formula  symmetry  case  method  E_f [eV per atom]  experimental value
RbBiIn2O6  P63/m  -  DFT (r2SCAN)  -1.5  -
scacchite (manganous chloride)  -  -  r2SCAN+rVV10  -1.7  formation enthalpy -481.3 kJ/mol (scacchite, 298.15 K)
TaRhB  Cmcm  -  DFT (r2SCAN)  -0.7  -
ThMn2Al2  I4/mmm  -  DFT (r2SCAN)  -0.3  -
YNi6Sn2  P6mm  -  DFT (r2SCAN)  -0.3  -
CeOsSi  P4/nmm  -  DFT (r2SCAN)  -0.7  -
K2LaNpO6  I4/m  -  hybrid DFT (HSE06)  -2.6  -
LaCu3Mn4O12  P1  -  DFT (r2SCAN)  -1.9  -
RbPbSb  Imm2  -  r2SCAN+rVV10  -0.4  -
Li3TcO5  P-1  -  DFT (r2SCAN)  -1.9  -
TbFeH3  Pm-3m  non-spin-polarized  DFT (PBE)  -0.3  -
Mg2TiO4  Pnma  -  DFT (r2SCAN)  -3.1  Mg2TiO4 (Fd-3m): formation enthalpy -2164 kJ/mol (298 K)
Ca2Sc3Ge2Si2  P21/c  -  DFT (PBE)  -0.7  -
FePd3  Pmmn  -  DFT (r2SCAN)  -0.1  FePd3 (Pm-3m): formation enthalpy -63.99 kJ/mol (high-temperature direct synthesis calorimetry)
NiAs-type MgO  P63/mmc  no spin  DFT (r2SCAN)  -2.8  MgO (Fm-3m): formation enthalpy -601.7 kJ/mol (298.15 K, coarse-grained)
Li4AuGa  I4/mcm  non-spin-polarized  r2SCAN+rVV10  -0.3  -
Ti7N3  R3m  -  DFT (r2SCAN)  -1.3  -
V3Co2Ni3Pt4  I-4m2  -  DFT (r2SCAN)  -0.4  -
ScMg2Cu  P4/nmm  -  DFT (r2SCAN)  -0.1  -
Co2Si5O12  P222  -  r2SCAN+U  -2.7  -
Y2TcOs3  P63/mmc  -  DFT (r2SCAN)  -0.3  -
D022 VNi3  -  -  DFT (r2SCAN)  -0.2  -
MoP2O7  C2  -  r2SCAN+U  -2.3  -
monazite-type lead(II) selenate  -  -  hybrid DFT (HSE06)  -0.9  formation enthalpy -1.052 eV/atom (298 K)